DFT results

As measured, PbNb2O6 (R3m) has a volume of 13.62 Å³/atom (diffraction).
Task: estimate the r²SCAN result for lead metaniobate (C2/m).
Answer: volume 14.9 Å³/atom

Task: estimate the PBEsol result for Fe2Zn2OSe3 (C222).
Answer: volume 18.0 Å³/atom

Task: estimate the HSE06 result for LiMgLaPd2 (I-4m2) (-0.8% uniaxial strain along [100]).
Answer: lowest optical phonon at the zone centre (negative if imaginary) 80.35 cm⁻¹

Q: What does WC give for LaCuPb (P6_3mc) (lattice fixed to that of LaAgPb)?
A: The density of states within about 0.2 eV of the Fermi level is 0.185 states/eV per atom.

Q: What does PBEsol give for LuScN2 (R3m)?
A: The density of states within about 0.4 eV of the Fermi level is 0.056 states/eV per atom.

Q: What does HSE06 give for IrNi (Pm-3m) (remark: doubtful: a missing or small moment may come from starting with too little spin, or none; without LO-TO splitting)?
A: The top optical phonon is 260 cm-1.

Q: What does r²SCAN give for La4N3 (Pm-3m)?
A: The phonon-limited resistivity at 300 K is 53.5 μΩ cm.

Task: estimate the PBEsol result for Zr2TiCu (P4/mmm) (+1% equibiaxial strain in (100)) (remark: without LO-TO splitting).
Answer: top optical phonon 232 cm-1

Task: estimate the HSE06 result for Cs2SrF4 (I4/mmm) (at p = 4 GPa) (remark: without LO-TO splitting).
Answer: top optical phonon 428 cm-1

Q: What does MACE-MPA-0 (machine-learned potential) give for Na2CdSnSe3S (P1)?
A: The energy of formation is -0.77 eV/atom.

Task: estimate the PBEsol+DMFT result for Zn7Rh (Fm-3m).
Answer: calculated band gap 0.00 eV

Q: What does LDA give for Zr5Ag (P4/mmm)?
A: The density of states within about 0.2 eV of the Fermi level is 1.129 states/eV per atom.

When BaCu2O2 (I41/amd) is measured, the volume is 16.48 Å³/atom (diffraction).
Q: What does WC give for BaCu2O2 (I4_1/amd)?
A: The volume is 16.0 Å³/atom.

Q: What does MACE-MPA-0 (machine-learned potential) give for Al5P3As2 (C2)?
A: The energy of formation is -0.58 eV/atom.

Task: estimate the rVV10 result for Ti3S3Se2Te (R3) (+3.6% uniaxial deformation along [0001]) (remark: without LO-TO splitting).
Answer: top optical phonon 341 cm-1

Task: estimate the N12 result for Na2Ag2SeTe (P-6m2) (remark: without LO-TO splitting).
Answer: top optical phonon 182 cm-1